{"formula": "lutetium monosulfide", "sg": "P-6m2, No. 187", "observed": "LuS (Fm-3m): formation enthalpy = -416.6 kJ/mol (powder, 298 K, Knudsen effusion mass spectrometry with Gibbs-Duhem integration)", "xc": "r2SCAN", "formation energy [eV/atom]": -1.99}
{"formula": "BePtO3", "sg": "R-3c, No. 167", "xc": "r2SCAN", "density [g/cm³]": 8.95, "energy above competing phases [meV/atom]": 115, "cohesive energy [eV/atom]": 5.05}
{"formula": "(101)-oriented Hf3Ge surface", "sg": "P4_2/n, No. 86", "xc": "r2SCAN", "work function [eV]": 3.73}
{"formula": "BaPdP2O7", "sg": "Pnma, No. 62", "xc": "G0W0 from r2SCAN, before the exciton", "calculated band gap by G0W0, before the exciton [eV]": 4.08}
{"formula": "NaGe2Br5", "sg": "C2, No. 5", "xc": "r2SCAN+rVV10", "density [g/cm³]": 3.94, "energy above competing phases [meV/atom]": 35, "cohesive energy [eV/atom]": 2.91}
{"formula": "Hf3CN", "sg": "R-3", "case": "(11-26) surface", "xc": "r2SCAN", "work function [eV]": 3.33}
{"formula": "KNbO2", "sg": "P63/mmc", "xc": "r2SCAN", "calculated Kane energy of the transition across the least direct gap [eV]": 3.01}
{"formula": "Ca4TlSn3", "sg": "P4/mmm, No. 123", "xc": "r2SCAN", "bulk modulus [GPa]": 40}
{"formula": "Pt2Ga2O7", "sg": "P2/m, No. 10", "xc": "r2SCAN", "volume [Å³/atom]": 11.0}
{"formula": "(11-1)-oriented ZnI3 surface", "sg": "C2, No. 5", "xc": "r2SCAN", "remark": "may be polar", "surface energy [J/m2]": 0.19}
{"formula": "ThAu2", "sg": "P6/mmm, No. 191", "observed": "volume = 22.06 Å³/atom (diffraction)", "xc": "r2SCAN", "volume [Å³/atom]": 22.8}
{"formula": "YSbSe3", "sg": "Pnma", "xc": "TASK", "calculated excess of the least direct gap over the band gap in TASK [eV]": 0.08}
{"formula": "CaSi(BO3)2", "sg": "R-3, No. 148", "xc": "r2SCAN", "volume [Å³/atom]": 9.4}
{"formula": "Lu3As2Se", "sg": "I4/mmm, No. 139", "xc": "r2SCAN+rVV10", "bulk modulus [GPa]": 92}
{"formula": "Ir3AlSi3", "sg": "P4_12_12, No. 92", "xc": "r2SCAN", "bulk modulus [GPa]": 164}
{"formula": "CuGa", "sg": "P-6m2, No. 187", "xc": "r2SCAN+rVV10", "bulk modulus [GPa]": 120}
{"formula": "Y8Pt8O27", "sg": "Pmm2, No. 25", "xc": "r2SCAN", "shear modulus [GPa]": 96, "Young's modulus [GPa]": 248}
{"formula": "LiC5", "sg": "C2/m, No. 12", "case": "spin-orbit: if heavy", "xc": "r2SCAN", "logarithmic mean energy of the phonons that couple [meV]": 84.8, "London penetration depth without defects in r2SCAN, with any correction for spin-orbit coupling [nm]": 38, "coherence length without defects in r2SCAN, with any correction for spin-orbit coupling [nm]": 508, "spread of the superconducting gap over the Fermi surface in r2SCAN, with any correction for spin-orbit coupling [%]": 12, "product of λ and the phonons' mean square energy in r2SCAN, with any correction for spin-orbit coupling [meV²]": 6873}
{"formula": "HgMo2Te2Se2", "sg": "P-3m1, No. 164", "xc": "r2SCAN+rVV10", "density [g/cm³]": 7.91, "cohesive energy [eV/atom]": 3.69}
{"formula": "Cd3Ni2InO6", "sg": "C2/m, No. 12", "xc": "r2SCAN", "least plasma energy over polarisations [eV]": 2.47, "ratio of the second-greatest to the greatest of the three principal plasma energies": 0.93, "share of sunlight that a flat surface absorbs [%]": 75, "transmittance of daylight through a film 200 nm thick [%]": 33, "plasmonic quality −ε1/ε2 at 555 nm": 0.00, "reflectance at 555 nm [%]": 8}
{"formula": "TlPb2LaSnSe5", "sg": "R3m, No. 160", "xc": "r2SCAN", "volume [Å³/atom]": 30.6}
{"formula": "LiTi3Pt2O", "sg": "Fd-3m, No. 227", "xc": "r2SCAN", "remark": "with spin-orbit coupling", "energy above competing phases [meV/atom]": 102}
{"formula": "Y3O2Cl", "sg": "P6_3/mmc, No. 194", "xc": "r2SCAN", "shear modulus [GPa]": 64, "Young's modulus [GPa]": 153}
{"formula": "hafnium trialuminide", "sg": "P4/mmm, No. 123", "xc": "the Boltzmann equation for a metal (r2SCAN, scaled by Ziman's formula, with PBEsol's spin-orbit correction)", "phonon-limited resistivity at 77 K by Ziman's formula in r2SCAN, with any correction for spin-orbit coupling [μΩ cm]": 1.85}